We ran MS2 on a (010)-oriented GeSiO4 surface (space group No. 18) (4.7 Å film) and found that its calculated min. direct gap is 4.111 eV. Experiment gives Sc2O3 (cubic, Ia-3) a density of 3860 kg/m³. We ran DFT (r2SCAN) on Sc2O3 (scandium(III) oxide) (space group No. 12) and found that its cell parameter a is 11.82 angstrom, its unit-cell parameter b is 3.152 angstrom, its cell parameter along the c axis is 6.757 angstrom, its density is 3.808 g/cc, its mean nearest-neighbor separation is 2.032 angstrom and its conventional-cell β is 107.2 degrees. We ran PBE0@PBE on a neutral Se vacancy (site 3 of 7) in W4Se7Te (space group No. 8) (24-atom cell) and found that its calculated largest spacing between adjacent energy levels near the Fermi level is 1.637 eV and its calculated energy gap between occupied and unoccupied states is 1.637 eV. We ran vdW-DF-cx on the (010) surface of SnSi2CGe2 (space group Imm2) (5.8 Å film) and found that its workfunction is 4.80 eV. When a sheet of 1T-stannic selenide (space group No. 164) (3 layers) is calculated with RPBE+D3, the ionization potential is 6.00 eV. When a (100)-oriented CoGa3 surface (space group No. 136) (6.3 Å film) is calculated with MACE-MPA-0 (machine-learned potential), the specific surface energy is 1.36 J/m2. We ran DFT (r2SCAN) on Re substituting for Nb in WNbSi4 (space group C2/m) (1 in 6) and found that its electronic DOS in a window of about ±0.4 eV centered on the Fermi energy is 0.230 states/eV per atom. We ran DFT (PBE) on Hg on the Ga site in In2GaAlSb4 (space group No. 1) (1 in 4) (remark: doubtful) and found that its energy of substitution is 0.81 eV. When a neutral Au vacancy in AuInSe2 (space group No. 160) (28-atom cell) is calculated with DFT (PBE) (remark: doubtful: the average over energy may be far from the value at the Fermi level itself, and can even change the other way), the electronic DOS in a window of about ±0.4 eV centered on the Fermi energy is 0.242 states/eV per atom. When FePt2Ni (space group No. 47) is calculated with PET-OMat-S (machine-learned potential), the mean atomic volume is 13.2 A^3/atom. We ran DFT (PBE) on a sheet of CdPO3 and found that its ionization potential is 7.61 eV. We ran DFT (r2SCAN) on LaB2O4Cl (space group P-1) and found that its enthalpy of formation is -2.99 eV atom⁻¹. When the (0001) face of Ni2O3 (dinickel trioxide) (space group No. 167) (8.8 Å film) is calculated with DFT (LDA), the net magnetization is 0.37 μ_B/atom. In the lab, bulk Ga0.5In0.5Sb (alloy, F-43m) shows a band gap of 0.34 eV. When a (11-20)-oriented InGaSb2 surface (space group No. 156) (8.9 Å film) is calculated with PW91, the calculated electronic band gap is 0.95 eV. When a sheet of As2Se2S is calculated with DFT (PBEsol) (remark: doubtful: it includes the strain energy of another functional's geometry), the E_mix (reference: As2Se3 and As2S3 sheets of the same type) is -7.121 meV per atom. We ran PET-OMat-S (machine-learned potential) on a (001)-oriented rocksalt tin(II) selenide surface (6.0 Å film) and found that its specific surface energy is 0.05 J/m2. We ran PBE+D3 on Ga on the Al site in CaAl2Si2 (space group No. 164) (16.7% Ga) and found that its electronic DOS in a window of about ±0.4 eV centered on the Fermi energy is 0.143 states/eV per atom. We ran DFT (PBE) on a (110)-oriented Ti2MnCo surface (space group No. 123) (4.2 Å film) and found that its electronic DOS in a window of about ±0.2 eV centered on the Fermi energy is 1.217 states/eV per atom, its spin polarisation near the Fermi level is -26.95 % and its maximum spin magnetic moment on a single atom is 1.984 μ_B. When a sheet of WMoTe4 (space group No. 8) (3 layers) is calculated with DFT (LDA) (remark: doubtful), the electron affinity (EA) is 4.16 eV. As measured, TaMoN (P4/nmm) has a = 3.081, c = 7.8 Å (Z phase, filled θ-CuTi type). We ran DFT (PBE) on TaMoN (space group No. 129) and found that its cell parameter a is 3.092 angstrom and its cell parameter along the c axis is 7.827 angstrom. Experimentally, CaCo2P2 (I4/mmm) has an ordered moment of 0.35 μB (single crystal, for Co, 4.2 K, zero-field 59Co NMR). When CaCo2P2 (space group I4/mmm) is calculated with DFT (PBE), the electronic DOS in a window of about ±0.4 eV centered on the Fermi energy is 0.597 states/eV per atom, the spin polarisation near the Fermi level is 13.70 % and the maximum spin magnetic moment on a single atom is 0.564 μ_B. When Ag on the Zn site in MgZnSe2 (space group No. 160) (1 in 7) is calculated with DFT (PBE) (remark: doubtful), the total magnetic moment per cell is 0.344 μ_B and the maximum spin magnetic moment on a single atom is 0.047 μ_B. When a (110)-oriented MnCoNi2 surface (space group No. 47) (7.9 Å film) is calculated with MEAM (force field) (remark: not the ground state), the specific surface energy is 1.59 J/m2. We ran PBE+D3(BJ) on HfSeTe (space group No. 156) and found that its mean atomic volume is 26.5 A^3/atom. Measurements on bulk SiO2 (amorphous, fused silica) find a band gap of 8.9 eV. We ran HSE06@PBE on the (110) face of orthorhombic tridymite (silicon(IV) oxide) (space group No. 20) (4.4 Å film) and found that its calculated electronic band gap is 7.45 eV. When a neutral As vacancy in rocksalt lanthanum monoarsenide (space group No. 225) (54-atom cell) is calculated with DFT (PBEsol), the electronic DOS in a window of about ±0.4 eV centered on the Fermi energy is 0.219 states/eV per atom. We ran DFT (PBE) on Hf3TaTi4Si8 (space group No. 6) and found that its electronic DOS in a window of about ±0.4 eV centered on the Fermi energy is 0.388 states/eV per atom. When a neutral Al vacancy (site 3 of 3) in InGa2Al3N6 (space group No. 8) (36-atom cell, from the pure elements) is calculated with PET-OMat-S+D3(BJ) (machine-learned potential), the formation energy E_f is 9.52 eV. We ran SCAN on Cs2Sn2Cl3Br3 (space group No. 38) (remark: doubtful: it includes the strain energy of another functional's geometry) and found that its enthalpy of formation is -1.54 eV atom⁻¹. When the (100) surface of Li2HfO3 (space group C2/m) (18.7 Å film) is calculated with DFT (PBEsol), the ionization potential is 6.02 eV. We ran DFT (PBE) on a (11-20)-oriented MnMoN2 surface (space group No. 194) (4.2 Å film) and found that its net magnetization is 0.41 μ_B/atom. We ran DFT (PBEsol) on a (100)-oriented CaFe2P2 surface (space group No. 139) (5.7 Å film) and found that its electronic DOS in a window of about ±0.2 eV centered on the Fermi energy is 0.861 states/eV per atom, its spin polarisation near the Fermi level is -31.78 % and its maximum spin magnetic moment on a single atom is 0.841 μ_B.